Simulation summary

We ran hybrid DFT (HSE06) on cubic Sn2Ir [Fm-3m, cubic] and found that its mean atomic volume is 21.3 Å^3/atom. Experimentally, it has a volume of 21.22 Å³/atom (diffraction).
When Ga3In2P4Sb [Cm] is calculated with SevenNet-0 (machine-learned potential), the mean atomic volume is 24.5 Å^3/atom.
When orthorhombic Hf2TiGe6 [C222, orthorhombic] is calculated with hybrid DFT (HSE06), the mean atomic volume is 17.0 Å^3/atom.
We ran DFT (PBEsol) on Ti2SiC [P4/mmm] (-1% uniaxial strain along [100]) and found that its mean atomic volume is 12.9 Å^3/atom.
We ran PET-OMat-S (machine-learned potential) on monoclinic Ir7NiTa4 [C2/m, monoclinic] and found that its mean atomic volume is 15.3 Å^3/atom.
We ran SevenNet-0 (machine-learned potential) on tetragonal AlGa2InP4 [P-4m2, tetragonal] ((001) biaxial strain, ε = -0.5%) and found that its mean atomic volume is 22.0 Å^3/atom.
We ran hybrid DFT (HSE06) on tetragonal Mn2YGe2 [I4/mmm, tetragonal] and found that its mean atomic volume is 19.0 Å^3/atom.
When rhombohedral TlPF6 [R-3m, rhombohedral] is calculated with rVV10, the mean atomic volume is 14.6 Å^3/atom. Measurements on TlPF6 (Pa-3) find a volume of 15.64 Å³/atom (diffraction).
When Cr3PtN [Pm-3m] is calculated with BEEF-vdW, the mean atomic volume is 11.3 Å^3/atom.
We ran DFT (r2SCAN) on TaMo3C2N2 [P3m1] and found that its mean atomic volume is 10.4 Å^3/atom.
When cubic HfSrF6 [Fm-3m, cubic] is calculated with DFT (PBEsol), the mean atomic volume is 21.3 Å^3/atom. Experimentally, HfSrF6 (P21/c) has a volume of 15.94 Å³/atom (293 K, diffraction).
When rhombohedral PbB2GeO6 [R-3, rhombohedral] is calculated with TM, the mean atomic volume is 11.1 Å^3/atom.